{"compound": "Ag4Sr", "space_group": "I4/mmm, no. 139", "method": "HSE06", "calculated energy band gap [eV]": 0.00}
{"compound": "BaO6RhS", "space_group": "P312, no. 149", "method": "r²SCAN", "spin polarisation in the vicinity of the Fermi level [%]": -96.23, "largest local spin magnetic moment μ_spin [μB]": 0.509}
{"compound": "RhN2", "space_group": "Pnnm", "method": "r²SCAN", "D(E) averaged from about 0.4 eV below to about 0.4 eV above E_F [states/eV per atom]": 0.460}
{"compound": "ScHfCoZn", "space_group": "P4mm", "method": "MACE-MPA-0 (machine-learned potential)", "min. optical phonon freq. at Γ (imag. as negative) [cm⁻¹]": 97.80}
{"compound": "alpha-SeSn", "lab value": "smallest direct gap = 1.07 eV (orthorhombic (GeS-type, Pnma), single crystal, 20 K, photoreflectance)", "method": "HSEsol", "calculated minimum direct band gap [eV]": 1.040}
{"compound": "RhRuTi6", "space_group": "I4/mmm, no. 139", "method": "r²SCAN", "density ρ [g/cc]": 6.472, "mean NN distance [Å]": 2.697, "cell length a [Å]": 4.324, "c-axis lattice parameter [Å]": 13.48, "average distance from the Ti site to the atoms in its nearest-neighbour shell [Å]": 2.904}
{"compound": "VWCN", "space_group": "P3m1", "system": "+0.8% uniaxial strain along [1-100]", "method": "GGA-PBEsol", "cell volume per atom [Å³ per atom]": 9.5}
{"compound": "CdInLiSeTe2", "space_group": "Cm, no. 8", "method": "HSE06", "cell length a [Å]": 4.489, "unit cell dimension b [Å]": 6.323, "c-axis lattice parameter [Å]": 7.698, "density ρ [g/cc]": 4.998, "mean NN distance [Å]": 2.649}
{"compound": "Sc2Te", "space_group": "P-3m1", "method": "HSE06", "calculated energy band gap [eV]": 0.00}
{"compound": "CrSb2Se6", "space_group": "R3", "method": "TM", "net magnetic moment μ [μB/atom]": 0.24}
{"compound": "AlNbRu2Co2", "space_group": "Imm2", "method": "HSE06", "remark": "doubtful: it includes the strain energy of another functional's geometry", "formation energy per atom [eV/atom]": 0.10}
{"compound": "MnO8Pb3", "space_group": "R-3m, no. 166", "method": "rev-vdW-DF2", "largest local spin magnetic moment μ_spin [μB]": 2.723}